Simulation summary

Formula & Space group & System & lab value & Theory & Result \\
\hline
B4 MgSe & - & - & - & PBEsol on HSE06 bands + spin-orbit coupling & spherically averaged electron mobility μ_n (300 K) 295.1 cm² V⁻¹ s⁻¹; μ_e,ab (300 K) 304.9 cm² V⁻¹ s⁻¹; electron mobility (∥ c, 300 K) 275.6 cm² V⁻¹ s⁻¹; μ_n (∥ stress, 300 K) 304.9 cm² V⁻¹ s⁻¹; average μ_e perpendicular to the stress direction at T = 300 K 290.2 cm² V⁻¹ s⁻¹; directionally averaged hole mobility at 300 K 17.78 cm² V⁻¹ s⁻¹ \\
ordered Zr₀.₅Ti₀.₅S₂ & P-3m1, No. 164 & -0.75% biaxial strain in the (0001) plane & - & PBEsol on HSE06 bands + spin-orbit coupling & spherically averaged electron mobility μ_n (300 K) 36.40 cm² V⁻¹ s⁻¹; mean mobility of electrons parallel to the strained plane at T = 300 K 45.96 cm² V⁻¹ s⁻¹; electron mobility μ_⊥ (perpendicular to the strained plane, T = 300 K) 17.30 cm² V⁻¹ s⁻¹; directionally averaged hole mobility at 300 K 44.74 cm² V⁻¹ s⁻¹; out-of-plane hole mobility at 300 K (normal to the strain plane) 92.63 cm² V⁻¹ s⁻¹ \\
chalcopyrite ZnSiP2 & I-42d & +1% biaxial strain in the (001) plane & ZnSiP2 (I-42d): electron mobility 100 cm²/(V s) (n-type, 1e17-1e18 cm-3) & PBEsol on HSE06 bands + spin-orbit coupling & spherically averaged electron mobility μ_n (300 K) 592.4 cm² V⁻¹ s⁻¹; mean mobility of electrons parallel to the strained plane at T = 300 K 760.3 cm² V⁻¹ s⁻¹; electron mobility μ_⊥ (perpendicular to the strained plane, T = 300 K) 256.7 cm² V⁻¹ s⁻¹ \\
GaAlN2 & P4/nmm & at 10 GPa & Al0.5Ga0.5N (alloy, P63mc): electron mobility 33.6 cm²/(V s) (film, doped, 1.4e+18 carriers per cm³, 295 K, Hall mobility, van der Pauw Hall effect), electron mobility 74 cm²/(V s) (film, 4.4e+18 carriers per cm³, n-type, Si-In co-doped); Al0.5Ga0.5N (alloy, wurtzite, P63mc): hole mobility 2.7 cm²/(V s) (film, 2.2e+17 carriers per cm³, p-type, Mg-doped, on AlN/sapphire template) & PBEsol on HSE06 bands + spin-orbit coupling & spherically averaged electron mobility μ_n (300 K) 583.2 cm² V⁻¹ s⁻¹; μ_e,ab (300 K) 624.6 cm² V⁻¹ s⁻¹; electron mobility (∥ c, 300 K) 500.3 cm² V⁻¹ s⁻¹; directionally averaged hole mobility at 300 K 156.3 cm² V⁻¹ s⁻¹; hole mobility in the ab plane at 300 K 144.1 cm² V⁻¹ s⁻¹; c-axis μ_p at 300 K 180.5 cm² V⁻¹ s⁻¹ \\